Formula; Space group; System; Functional; Remark; Volume per atom [Å³/atom]; experiment
TaFe₄Hg; F4̄3m, no. 216; -; r2SCAN; -; 13.8; -
KSnAs; P6₃mc, no. 186; -1% biaxial strain parallel to (101̄0); r2SCAN; -; 31.2; unstrained KSnAs (P63mc): volume 31.21 Å³/atom (diffraction)
CsH₂PO₄; Fdd2, no. 43; -; HSE06; -; 15.1; CsH2PO4 (P21/m): volume 14.67 Å³/atom (diffraction)
SnF₂; P4/nmm, no. 129; -; PET-OMAD-S (machine-learned potential); -; 14.6; SnF2 (P212121): volume 18.11 Å³/atom (diffraction)
SiCl3; R-3; -; HSE06+D3; -; 31.6; -
Pd₅Ni₇; Cmmm, no. 65; -; HSE06; doubtful: the cell isn't fully relaxed; 13.3; -
TaMoN₂; Pmm2, no. 25; 17% unlike-species pairs, Pmm2 ordering; PET-OMAD-S (machine-learned potential); -; 10.3; -
LuFeGe₂; Cmcm, no. 63; -1.5% biaxial strain parallel to (001); r2SCAN; -; 17.0; -
Lu3InN2; P63/mmc; -; PET-OMat-S (machine-learned potential); -; 17.4; -
Te₂Se; P6₃mc, no. 186; -; r²SCAN+rVV10; -; 30.5; -
W2CrSe4Te2; P3m1; -; r²SCAN+rVV10; -; 22.5; -
Ba₂InGaO₅; Cm, no. 8; -0.5% biaxial strain parallel to (001); PBEsol; -; 15.8; -